DFT results

monoclinic Na2LaBiTe4 (P2/m, monoclinic), neutral Na vacancy defect (VNa) (site 2 of 2), 32-atom cell by r2SCAN => mean outward shift of the defect site's first shell of neighbours -0.006 Å, largest shift of a host atom 0.053 Å
Hf5TaC2 (P3m1) by PET-MAD-S 1.6 (machine-learned potential) => formation energy -0.54 eV/atom
Mg2MnIBr5 (Cm) by r²SCAN+rVV10 => mean distance from I to its 3 nearest neighbours 2.867 Å, mean distance from Br to its 3 nearest neighbours 2.686 Å
V5S4 (I4/m), I substituting for S, 1 in 12 by r2SCAN => density of states within about 0.4 eV of the Fermi level 0.648 states/eV per atom
Cu4In4Te3SeS4 (P1) by PBEsol => energy of mixing from CuInSeS and CuInTeS in the P1 structure 4.090 meV/atom
cubic TiRhAs (F-43m, cubic) by LDA => electron effective mass 0.60 m_e
L12 TaCo3 (Pm-3m) by HISS => density of states within about 0.4 eV of the Fermi level 0.340 states/eV per atom
monoclinic zinc sulfide (Cm, monoclinic), Se replacing Zn (SeZn) (site 2 of 5), 1 in 15 by PBEsol => substitution energy 3.43 eV
monoclinic ordered Cd0.625Hg0.375Te (Cm, monoclinic), Ga replacing Hg (GaHg) (site 3 of 3), 1 in 9 by r2SCAN => lattice constant a 8.061 Å, lattice constant b 4.648 Å, lattice constant c 30.28 Å, change in volume per atom -0.059 %
hexagonal Ca2AgAuAs2 (P-6m2, hexagonal), (11-20) surface, 8.8 Å film by rev-vdW-DF2 => ionization potential 4.35 eV
monoclinic BiGaO3 (P21/c, monoclinic), (001) surface, 3.8 Å film by mBEEF => ionization potential 6.33 eV
orthorhombic Hf2IrPd (Cmcm, orthorhombic) by LDA => density of states within about 0.2 eV of the Fermi level 0.707 states/eV per atom
tetragonal HfTi2Pt4Sb4 (I-42m, tetragonal), Ta replacing Ti (TaTi), 1 in 8 by r2SCAN (remark: doubtful) => net spin moment of the cell 0.000 μB, largest spin moment on one atom 0.000 μB
tetragonal MgTl2SiTe4 (I-42m, tetragonal), (100) surface, 8.3 Å film by HISS => electron affinity 4.57 eV
orthorhombic Ti3Sn by HSE06 => density of states within about 0.2 eV of the Fermi level 0.647 states/eV per atom
AuBiO2, thin film exposing the (001) face, about 12 Å thick (on the ordered crystal's own axes), with Sb for the outermost Bi by LDA => electron affinity 4.08 eV
MgPd2Au5 (Pbam), Ni substituting for Pd, 1 in 8 by r2SCAN => density of states within about 0.4 eV of the Fermi level 0.296 states/eV per atom
AgBO2 (C2/m), Zn substituting for B, 1 in 8 by HSE06 => theoretical widest gap near the Fermi level 2.780 eV
Sc5Se4S (I4/m) by r²SCAN+SOC => volume 19.9 Å³/atom
hexagonal platinum disulfide (P63mc, hexagonal), nanosheet, 4 layers by HSE06+D3(BJ) (remark: doubtful) => ionization potential 6.47 eV
post-perovskite calcium iridate, (110) surface, 6.0 Å film by r2SCAN => theoretical band gap 0.00 eV [experiment: bulk CaIrO3 (post-perovskite, Cmcm): band gap 0.34 eV (resistivity)]
rhombohedral K3Au3As2 (R-3m, rhombohedral) by HSE06 => theoretical widest gap near the Fermi level 1.632 eV, theoretical gap between filled and empty levels 1.632 eV
Y2MnNi3Ga4 (P-4m2), neutral Ni vacancy (5-fold site), 30-atom cell by r2SCAN => mean outward shift of the defect site's first shell of neighbours -0.046 Å, largest shift of a host atom 0.159 Å
rhombohedral AgMnSe2 (R3m, rhombohedral) by PBEsol (remark: not the ground state) => lattice constant a 3.678 Å, lattice constant c 20.86 Å, density 6.536 g/cm³, mean distance to the nearest neighbour 2.516 Å, shortest distance between two atoms 2.498 Å
Ti4GaC2S (P-6m2), (11-20) surface, 7.8 Å film by PBEsol => surface energy 2.54 J/m2
tetragonal NiCu2In (P4/mmm, tetragonal), neutral Cu-on-Ni antisite (CuNi), 32-atom cell by r2SCAN => density of states within about 0.4 eV of the Fermi level 0.424 states/eV per atom
tetragonal MoIr2Co (I4/mmm, tetragonal) by HSE06 (remark: doubtful: it includes the strain energy of another functional's geometry) => formation energy -0.29 eV/atom
cubic AcOH (F-43m, cubic), (110) surface, 8.3 Å film by r2SCAN => electron affinity 0.64 eV
tetragonal Pd2Al (I4/mmm, tetragonal), (001) surface, 14.8 Å film by PBEsol (remark: doubtful) => density of states within about 0.2 eV of the Fermi level 0.358 states/eV per atom
hexagonal Mg3Hf3Zr (P63/m, hexagonal) by HSE06 (remark: doubtful: it includes the strain energy of another functional's geometry) => formation energy 0.10 eV/atom
trigonal PdAl6Ge2 (P31m, trigonal), neutral Pd-on-Al antisite (PdAl) (11-fold site), 27-atom cell, from the pure elements by r2SCAN (remark: doubtful: it includes the strain energy of another functional's geometry) => formation energy -1.45 eV
tetragonal Mg4ScSe5 (I4/mmm, tetragonal) by r²SCAN+SOC => density of states within about 0.4 eV of the Fermi level 0.229 states/eV per atom